{"compound": "Sb2Se2Te", "space_group": "R-3m", "method": "PBE+D3(BJ)", "remark": "without LO-TO splitting", "maximum zone-center phonon frequency (no LO-TO splitting) [cm^-1]": 193}
{"compound": "4H-elemental silicon", "system": "ε_biax = +3% in the (11-20) plane", "method": "PBEsol", "strain perpendicular to the (11-20) plane [%]": -1.346}
{"compound": "TaFeLaNaO6", "space_group": "F-43m", "method": "PBEsol", "net magnetic moment μ [μB/atom]": 0.1}
{"compound": "Co3Fe7Y", "space_group": "R-3c", "method": "PBE", "length of lattice vector a [angstrom]": 7.198, "unit-cell parameter c [angstrom]": 20.02}
{"compound": "Ni3PtGe2Si2", "space_group": "Pm", "method": "SevenNet-0 (machine-learned potential)", "Voigt–Reuss–Hill shear modulus [GPa]": 31.16, "isotropic Young's modulus in the Voigt–Reuss–Hill (VRH) scheme [GPa]": 87.27}
{"compound": "ZnPtF6", "space_group": "R-3", "system": "+1% uniaxial strain along [11-20]", "method": "WC", "remark": "doubtful", "conduction-band effective mass [m_0]": 3.31}
{"compound": "BiZnInS4", "space_group": "I-4", "system": "external pressure of 0.5 GPa", "method": "PBE", "conduction-band effective mass [m_0]": 0.51}
{"compound": "defect chalcopyrite cadmium aluminum sulfide", "space_group": "I-4", "experiment": "highest zone-centre phonon 447 cm⁻¹ (at room temperature, by Raman scattering, on a single crystal)", "method": "PBEsol", "remark": "without LO-TO splitting", "maximum zone-center phonon frequency (no LO-TO splitting) [cm^-1]": 445}